First-principles data

Calculations on ordered K<sub>3</sub>AgI<sub>0.5</sub>Br<sub>1.5</sub> (C2, No. 5) with HSE yield a calculated energy gap of 2.4 eV.
Calculations on Hf2MoVN2 (Pm) with r²SCAN yield a formation energy per atom of -1.0 eV atom⁻¹.
With GGA-PBEsol, we obtain for Cu<sub>3</sub>Ba<sub>2</sub>O<sub>5</sub> (Cmmm, No. 65) a lattice constant a of 3.960 Å, a lattice parameter b of 19.34 Å, a c of 3.816 Å, a crystallographic density D<sub>x</sub> of 6.196 g/cm3 and a mean NN distance of 2.066 Å.
Calculations on Nb<sub>3</sub>Ti<sub>3</sub>Si<sub>4</sub> (Amm2, No. 38) with HISS yield a DOS near E<sub>F</sub> (about ±0.2 eV) of 0.250 states/eV per atom.
With r²SCAN+D3(BJ), we obtain for tetragonal AgCu2AsTe4 (I-42m, No. 121) a volume of 27 Å³ per atom.
Calculations on HgBe<sub>3</sub>S<sub>2</sub>Se<sub>2</sub> (Fmm2, No. 42) with HSE yield a conduction-band effective mass of 0.30 m₀.
Calculations on TaSiP (P4/nmm, No. 129) with rev-vdW-DF2 yield a DOS near E<sub>F</sub> (about ±0.2 eV) of 0.236 states/eV per atom.
With rev-vdW-DF2, we obtain for monoclinic TlPbFCl2 (P2_1/m, No. 11) a direction-averaged hole mass m<sub>h</sub> (harmonic mean) of 1.058 m₀.
With HSE, we obtain for BaSrZnP2 (Cmc21) (remark: without LO-TO splitting) a top zone-centre optical mode of 276 cm-1.
With PET-OMat-S (machine-learned potential), we obtain for SnPd<sub>5</sub> (R32, No. 155) a bulk modulus B of 148 GPa.
Calculations on ordered Ti<sub>0.5</sub>Hf<sub>0.5</sub>S<sub>0.5</sub>Se<sub>1.5</sub> (P3m1, No. 156) with rVV10 yield a lowest optical-branch frequency at the BZ center (negative for an imaginary mode) of 24.90 cm-1.
Calculations on Be<sub>3</sub>Hg<sub>4</sub>Se<sub>2</sub>Te<sub>5</sub> (R3m, No. 160) with r²SCAN (remark: without LO-TO splitting) yield a top zone-centre optical mode of 515 cm-1.
Calculations on MgCaRb<sub>2</sub>Sb<sub>2</sub> (P-4m2, No. 115) with r²SCAN yield a formation energy per atom of -0.9 eV atom⁻¹.
With DD-r²SCANH, we obtain for Cu<sub>2</sub>SiSe<sub>3</sub> (Cmc2<sub>1</sub>, No. 36) a calculated min. direct gap of 1.671 eV.
Calculations on PtCuY<sub>2</sub> (Fm-3m, No. 225) with r²SCAN yield a volume of 21 Å³ per atom.
With GGA-PBEsol, we obtain for GaAlSrPo<sub>4</sub> (I222, No. 23) (remark: without LO-TO splitting) a top zone-centre optical mode of 279 cm-1.
With r²SCAN, we obtain for Hf2GeTiO8 (Cmm2) a crystallographic density D<sub>x</sub> of 7.489 g/cm3, a mean NN distance of 1.951 Å, a lattice constant a of 6.603 Å, a lattice parameter b of 6.608 Å, a c of 6.154 Å and an average Ge-site bond length (6 nearest neighbors) of 1.919 Å.
With MACE-MPA-0+D3(BJ) (machine-learned potential), we obtain for gallium monoxide (GaO) (I4/mmm, No. 139) a volume of 14 Å³ per atom.
With PET-OMAD-S (machine-learned potential), we obtain for ordered Mg<sub>0.25</sub>Zn<sub>0.75</sub>S<sub>0.5</sub>Te<sub>0.5</sub> (Amm2, No. 38) a bulk modulus B of 55 GPa.
Calculations on wadsleyite-type zinc silicate with r²SCAN yield a volume of 10 Å³ per atom. Experiment gives it a volume of 9.90 Å³/atom (diffraction).
With PET-OMat-S (machine-learned potential), we obtain for BeKN (Cmce, No. 64) (remark: doubtful: it relaxed to a cell whose proportions differ from the given one's by over 8%) a bulk modulus B of 39 GPa.
With PET-OMat-S (machine-learned potential), we obtain for Al4Sb3P (P-43m) a largest normal-mode wavenumber at the simulation cell's Brillouin-zone center of 349.8 cm-1.
Calculations on magnesium metavanadate (MgV<sub>2</sub>O<sub>6</sub>) (C2/m, No. 12) (under 4 GPa) with r²SCAN yield a lowest optical-branch frequency at the BZ center (negative for an imaginary mode) of 181.6 cm-1, an isotropic average of the lattice thermal conductivity tensor at room temperature of 6.376 W m⁻¹ K⁻¹ and a directionally averaged lattice thermal conductivity at room temperature without isotope scattering of 6.395 W m⁻¹ K⁻¹.
With PET-OMAD-S (machine-learned potential), we obtain for ordered MgAl<sub>1.5</sub>In<sub>0.5</sub>Se<sub>4</sub> (R-3m, No. 166) a formation energy per atom of -0.9 eV atom⁻¹.
Calculations on AgZn<sub>4</sub>Y (F-43m, No. 216) with WC yield a DOS near E<sub>F</sub> (about ±0.2 eV) of 0.526 states/eV per atom.
Calculations on Sc<sub>4</sub>YLa<sub>3</sub>Sb<sub>4</sub> (I4mm, No. 107) with r²SCAN+SOC yield a volume of 28 Å³ per atom.
Calculations on Ag<sub>3</sub>HfS<sub>4</sub> (P-43m, No. 215) with vdW-DF2 yield a DOS near E<sub>F</sub> (about ±0.2 eV) of 0.841 states/eV per atom, a VRH shear modulus G of 6.38 GPa, a Young's modulus E in the Hill approximation of 17.25 GPa, an elastic tensor component C<sub>11</sub> of 39.40 GPa, an elastic tensor component C<sub>12</sub> of 9.56 GPa and an elastic tensor component C<sub>44</sub> of 3.31 GPa.
With r²SCAN, we obtain for NbZrCN (R3m) a crystallographic density D<sub>x</sub> of 7.432 g/cm3, a mean NN distance of 2.249 Å, a lattice constant a of 3.208 Å, a c of 15.80 Å and an average Nb-site bond length (6 nearest neighbors) of 2.248 Å.
Calculations on BiCaS<sub>2</sub>Br (C2/m, No. 12) with r²SCAN yield a static relative permittivity of 20.
Calculations on GeSc<sub>2</sub>STe<sub>3</sub> (R3m, No. 160) (under biaxial strain of -0.5% in the (0001) plane) with rev-vdW-DF2 yield a DOS near E<sub>F</sub> (about ±0.2 eV) of 0.266 states/eV per atom.
Calculations on tetragonal NaBiF4 (I41/amd) with r²SCAN yield a static relative permittivity of 24.
Calculations on double perovskite tricalcium tungstate (under biaxial strain of +2.4% in the (100) plane) with r²SCAN+D3(BJ)-ATM yield a calculated min. direct gap of 3.822 eV.